{"compound": "Co3Al2Ga", "space_group": "#164", "method": "PBEsol", "volume per atom [A^3/atom]": 11.3}
{"compound": "Hg3SSe2", "space_group": "P3m1", "method": "r²SCAN-L", "volume per atom [A^3/atom]": 29.2}
{"compound": "ScAgO2", "space_group": "#194", "system": "-1% biaxial strain parallel to (0001)", "method": "r²SCAN", "volume per atom [A^3/atom]": 13.6}
{"compound": "TiSe2", "space_group": "P42/mnm", "method": "SCAN+rVV10", "volume per atom [A^3/atom]": 22.5, "experimental value": "TiSe2 (P-3m1): volume = 21.80 Å³/atom (diffraction)"}
{"compound": "Ge2As2O", "space_group": "#36", "method": "r²SCAN+D3(BJ)", "volume per atom [A^3/atom]": 20.9}
{"compound": "VTi2Se6", "space_group": "R-3", "method": "r²SCAN+D3(BJ)-ATM", "volume per atom [A^3/atom]": 21.4}
{"compound": "ordered Ge0.5Si2.5N4", "space_group": "#216", "system": "uniaxial strain ε = +1.6% along [111]", "method": "HSE06", "volume per atom [A^3/atom]": 8.5}
{"compound": "Ag3InSnBi", "space_group": "#146", "method": "PBEsol", "volume per atom [A^3/atom]": 21.8}
{"compound": "cadmoselite (cadmium selenide)", "system": "-1% biaxial strain parallel to (11-20)", "method": "bond-order (force field)", "volume per atom [A^3/atom]": 27.4, "experimental value": "unstrained CdSe (P63mc): volume = 28.05 Å³/atom (diffraction)"}
{"compound": "ordered Mg0.75Zn0.25Cl2", "space_group": "#5", "method": "PBEsol", "remark": "doubtful", "volume per atom [A^3/atom]": 29.2}
{"compound": "Al3BP3Sb", "space_group": "#156", "system": "under an applied pressure of 2 GPa", "method": "TM", "volume per atom [A^3/atom]": 19.3}
{"compound": "Tl2HgSiSe4", "space_group": "#121", "system": "+3% biaxial strain parallel to (100)", "method": "HSE06", "volume per atom [A^3/atom]": 29.1}
{"compound": "PtPdAgGa", "space_group": "P4mm", "method": "LDA", "volume per atom [A^3/atom]": 14.6}
{"compound": "Pd2Cu2InSn", "space_group": "#107", "method": "HISS", "volume per atom [A^3/atom]": 16.7}
{"compound": "Ca2TiO4", "space_group": "I4/mmm", "method": "rigid-ion Morse (force field)", "volume per atom [A^3/atom]": 12.4}
{"compound": "CaVZnF6", "space_group": "#149", "method": "HSE06", "volume per atom [A^3/atom]": 13.5}
{"compound": "W2RhAg", "space_group": "I4/mmm", "method": "PBEsol", "volume per atom [A^3/atom]": 15.1}
{"compound": "TlCoF6", "space_group": "R-3", "method": "PET-OMat-S (machine-learned potential)", "volume per atom [A^3/atom]": 13.6}
{"compound": "Mg6InSn", "space_group": "#123", "method": "HSE03", "volume per atom [A^3/atom]": 22.4}
{"compound": "HfAlSi", "space_group": "#43", "method": "r²SCAN", "volume per atom [A^3/atom]": 17.2}
{"compound": "SiGe", "space_group": "I213", "method": "HSE06", "volume per atom [A^3/atom]": 19.5}
{"compound": "BiTaO4", "space_group": "P2/c", "method": "MACE-MPA-0 (machine-learned potential)", "volume per atom [A^3/atom]": 14.0, "experimental value": "BiTaO4 (Pnna): volume = 13.72 Å³/atom (diffraction)"}
{"compound": "ZrSn2S4Se2", "space_group": "#156", "system": "uniaxial strain ε = +1.5% along [11-20]", "method": "MACE-MPA-0+D3(BJ) (machine-learned potential)", "volume per atom [A^3/atom]": 23.1}
{"compound": "Au7Cu", "space_group": "Fm-3m", "method": "r²SCAN+rVV10", "volume per atom [A^3/atom]": 16.6}